C4TaTi2W (R-3m) by r²SCAN => average volume per atom 10.4 Å3/atom
GeLi2Mg4Pd4Sb3 (Cmm2) by r2SCAN+rVV10 => average volume per atom 17.9 Å3/atom
MgZnAl2Sb2Te2 (Pm) by r²SCAN => average volume per atom 30.3 Å3/atom
O5V2 (P212121) by r2SCAN+U => average volume per atom 14.6 Å3/atom [measured: O5V2 (Pmmn): volume 12.65 Å³/atom (diffraction)]
INaO3 (R3c) by r²SCAN => average volume per atom 15.6 Å3/atom [measured: INaO3 (Pna21): volume 14.94 Å³/atom (diffraction)]
BaN2Sn (R-3m) by r2SCAN+rVV10 => average volume per atom 15.8 Å3/atom
BeGaNi2 (Fm-3m) by r²SCAN => average volume per atom 10.5 Å3/atom
CeHfO4 (I41/a) by r²SCAN => average volume per atom 12.4 Å3/atom
TaNi2TeSe (Pnma) by r2SCAN+rVV10 => average volume per atom 18.5 Å3/atom
MgZn2NF3 (P4/mmm) by r²SCAN => average volume per atom 10.9 Å3/atom
half-Heusler BiNiZr by r²SCAN => average volume per atom 20.2 Å3/atom
Ra2HfO4 (Pbam) by HSE => average volume per atom 17.8 Å3/atom